| Compound | Space group | Case | Functional | Result | experimental value |
|---|---|---|---|---|---|
| Y12Fe5Pb | Immm | double counting: fixed, bands: r2scan, kelvin: 600 | r2SCAN+DMFT at 600 K with a fixed double counting, paramagnetic | paramagnetic DMFT band gap 0.0 eV; m*/m_band (DMFT) 1.29; Sommerfeld coefficient γ per formula unit from DMFT 67.3 mJ/(mol K²); maximum single-axis long-lived local moment of the paramagnetic phase from DMFT 0.45 μ_B; maximum instantaneous local moment along a single axis (DMFT) 1.76 μ_B | - |
| Co3Ni4Pt | P4/mmm | double counting: fixed, bands: r2scan, kelvin: 600 | r2SCAN+DMFT at 600 K with a fixed double counting, paramagnetic | paramagnetic DMFT band gap 0.0 eV; maximum single-axis long-lived local moment of the paramagnetic phase from DMFT 0.95 μ_B | - |
| Nb8Fe7CoSb8 | F-43m | double counting: fixed, bands: pbesol, kelvin: 600 | PBEsol+DMFT at 600 K with a fixed double counting, paramagnetic | paramagnetic DMFT band gap 0.0 eV; m*/m_band (DMFT) 1.12; Sommerfeld coefficient γ per formula unit from DMFT 20.2 mJ/(mol K²); local magnetic moment at long times in dynamical mean-field theory 0.10 μ_B; maximum instantaneous local moment along a single axis (DMFT) 1.68 μ_B | - |
| Mn5Si3C | P63/mcm | double counting: fixed, bands: r2scan, kelvin: 600 | r2SCAN+DMFT at 600 K with a fixed double counting, paramagnetic | paramagnetic DMFT band gap 0.0 eV; local magnetic moment at long times in dynamical mean-field theory 0.80 μ_B | - |
| ZrTiMn4 | R3m | double counting: fixed, bands: pbesol, kelvin: 600 | PBEsol+DMFT at 600 K with a fixed double counting, paramagnetic | paramagnetic DMFT band gap 0.0 eV; m*/m_band (DMFT) 2.77; Sommerfeld coefficient γ per formula unit from DMFT 92.8 mJ/(mol K²); maximum single-axis long-lived local moment of the paramagnetic phase from DMFT 1.55 μ_B; maximum instantaneous local moment along a single axis (DMFT) 2.58 μ_B | - |
| Co4Pd5 | I4/mmm | double counting: fixed, bands: r2scan, kelvin: 600 | r2SCAN+DMFT at 600 K with a fixed double counting, paramagnetic | paramagnetic DMFT band gap 0.0 eV; maximum single-axis long-lived local moment of the paramagnetic phase from DMFT 1.64 μ_B; maximum instantaneous local moment along a single axis (DMFT) 1.90 μ_B | - |
| Ti2Nb7MoTe12S4 | P-6m2 | double counting: fixed, bands: r2scan, kelvin: 600 | r2SCAN+DMFT at 600 K with a fixed double counting, paramagnetic | paramagnetic DMFT band gap 0.0 eV; maximum single-axis long-lived local moment of the paramagnetic phase from DMFT 0.96 μ_B; maximum instantaneous local moment along a single axis (DMFT) 1.79 μ_B | - |
| NiPd2Cu | P4/mmm | double counting: fixed, bands: pbesol, kelvin: 600 | PBEsol+DMFT at 600 K with a fixed double counting, paramagnetic | paramagnetic DMFT band gap 0.0 eV; m*/m_band (DMFT) 1.96; Sommerfeld coefficient γ per formula unit from DMFT 26.2 mJ/(mol K²); maximum single-axis long-lived local moment of the paramagnetic phase from DMFT 0.59 μ_B; maximum instantaneous local moment along a single axis (DMFT) 1.06 μ_B | - |
| MnAlB | Cmcm | double counting: fixed, bands: r2scan, kelvin: 600 | r2SCAN+DMFT at 600 K with a fixed double counting, paramagnetic | paramagnetic DMFT band gap 0.0 eV; maximum single-axis long-lived local moment of the paramagnetic phase from DMFT 0.87 μ_B; maximum instantaneous local moment along a single axis (DMFT) 2.03 μ_B | - |
| Co7Pd | Fm-3m | double counting: fixed, bands: r2scan, kelvin: 600 | r2SCAN+DMFT at 600 K with a fixed double counting, paramagnetic | paramagnetic DMFT band gap 0.0 eV; maximum single-axis long-lived local moment of the paramagnetic phase from DMFT 0.73 μ_B; maximum instantaneous local moment along a single axis (DMFT) 1.60 μ_B | - |
| MAB phase Mn2AlB2 | Cmmm | j: 1.15, double counting: fixed, bands: r2scan, kelvin: 600 | r2SCAN+DMFT at 600 K with J = 1.15 eV and a fixed double counting, paramagnetic | paramagnetic DMFT band gap 0.0 eV; maximum single-axis long-lived local moment of the paramagnetic phase from DMFT 1.46 μ_B; maximum instantaneous local moment along a single axis (DMFT) 2.45 μ_B | Mn2AlB2 (Cmmm): band gap 0 eV (metallic, no gap) |
| Ni2Fe10O15(SeO3)2 | R32 | double counting: following, kelvin: 600 | PBEsol+DMFT at 600 K, paramagnetic | paramagnetic DMFT band gap 3.6 eV; maximum single-axis long-lived local moment of the paramagnetic phase from DMFT 4.72 μ_B; maximum instantaneous local moment along a single axis (DMFT) 4.74 μ_B | - |
| MoCrNi6 | P4/mmm | double counting: fixed, bands: r2scan, kelvin: 600 | r2SCAN+DMFT at 600 K with a fixed double counting, paramagnetic | paramagnetic DMFT band gap 0.0 eV; instantaneous local moment from dynamical mean-field theory 2.86 μ_B | - |
| Sc2Fe3Si | P63/mmc | double counting: fixed, bands: r2scan, kelvin: 600 | r2SCAN+DMFT at 600 K with a fixed double counting, paramagnetic | paramagnetic DMFT band gap 0.0 eV; maximum single-axis long-lived local moment of the paramagnetic phase from DMFT 0.82 μ_B; maximum instantaneous local moment along a single axis (DMFT) 1.89 μ_B | - |
| K5Ti6Te12 | Pm | - | PBEsol+DMFT at 600 K with a fixed double counting, paramagnetic | paramagnetic DMFT band gap 0.0 eV; m*/m_band (DMFT) 1.66; Sommerfeld coefficient γ per formula unit from DMFT 116.7 mJ/(mol K²); maximum instantaneous local moment along a single axis (DMFT) 1.67 μ_B; maximum single-axis long-lived local moment of the paramagnetic phase from DMFT 0.68 μ_B | - |
| LuRu | Pm-3m | double counting: fixed, kelvin: 600 | PBEsol+DMFT at 600 K with a fixed double counting, paramagnetic | paramagnetic DMFT band gap 0.0 eV; m*/m_band (DMFT) 1.10; Sommerfeld coefficient γ per formula unit from DMFT 3.9 mJ/(mol K²); maximum single-axis long-lived local moment of the paramagnetic phase from DMFT 0.10 μ_B; maximum instantaneous local moment along a single axis (DMFT) 1.42 μ_B | - |
| Heusler Fe2VSi | - | double counting: fixed, bands: r2scan, kelvin: 600 | r2SCAN+DMFT at 600 K with a fixed double counting, paramagnetic | paramagnetic DMFT band gap 0.0 eV | - |
| CaLa2Fe3Ru3Si6 | I-4m2 | double counting: fixed, bands: r2scan, kelvin: 600 | r2SCAN+DMFT at 600 K with a fixed double counting, paramagnetic | paramagnetic DMFT band gap 0.0 eV; maximum single-axis long-lived local moment of the paramagnetic phase from DMFT 0.88 μ_B; maximum instantaneous local moment along a single axis (DMFT) 1.91 μ_B | - |
| TaNb3Mn8Sn4 | Pm-3m | double counting: fixed, bands: r2scan, kelvin: 600 | r2SCAN+DMFT at 600 K with a fixed double counting, paramagnetic | paramagnetic DMFT band gap 0.0 eV; maximum single-axis long-lived local moment of the paramagnetic phase from DMFT 0.91 μ_B; maximum instantaneous local moment along a single axis (DMFT) 2.18 μ_B | - |
| Fe3PtAl3Si | R3 | double counting: fixed, bands: pbesol, kelvin: 600 | PBEsol+DMFT at 600 K with a fixed double counting, paramagnetic | paramagnetic DMFT band gap 0.0 eV; m*/m_band (DMFT) 2.14; Sommerfeld coefficient γ per formula unit from DMFT 53.0 mJ/(mol K²); maximum single-axis long-lived local moment of the paramagnetic phase from DMFT 0.89 μ_B; maximum instantaneous local moment along a single axis (DMFT) 1.87 μ_B | - |
| Ba3La2V5O15 | P4/mmm | double counting: fixed, bands: r2scan, kelvin: 600 | r2SCAN+DMFT at 600 K with a fixed double counting, paramagnetic | paramagnetic DMFT band gap 0.0 eV; maximum single-axis long-lived local moment of the paramagnetic phase from DMFT 0.92 μ_B; maximum instantaneous local moment along a single axis (DMFT) 1.77 μ_B | - |
| Ti2Co3RhIn2 | P-4m2 | - | r2SCAN+DMFT at 600 K with a fixed double counting, paramagnetic | paramagnetic DMFT band gap 0.0 eV; maximum instantaneous local moment along a single axis (DMFT) 1.55 μ_B; maximum single-axis long-lived local moment of the paramagnetic phase from DMFT 0.55 μ_B | - |
| FeAl3C3 | R3m | double counting: fixed, bands: r2scan, kelvin: 600 | r2SCAN+DMFT at 600 K with a fixed double counting, paramagnetic | paramagnetic DMFT band gap 0.0 eV; m*/m_band (DMFT) 1.31; Sommerfeld coefficient γ per formula unit from DMFT 2.0 mJ/(mol K²); maximum single-axis long-lived local moment of the paramagnetic phase from DMFT 0.18 μ_B; maximum instantaneous local moment along a single axis (DMFT) 1.72 μ_B | - |
| Ti6Cr6Ge3SiSb2 | P31m | - | PBEsol+DMFT at 600 K with a fixed double counting, paramagnetic | paramagnetic DMFT band gap 0.0 eV; instantaneous local moment from dynamical mean-field theory 2.94 μ_B; local magnetic moment at long times in dynamical mean-field theory 2.28 μ_B | - |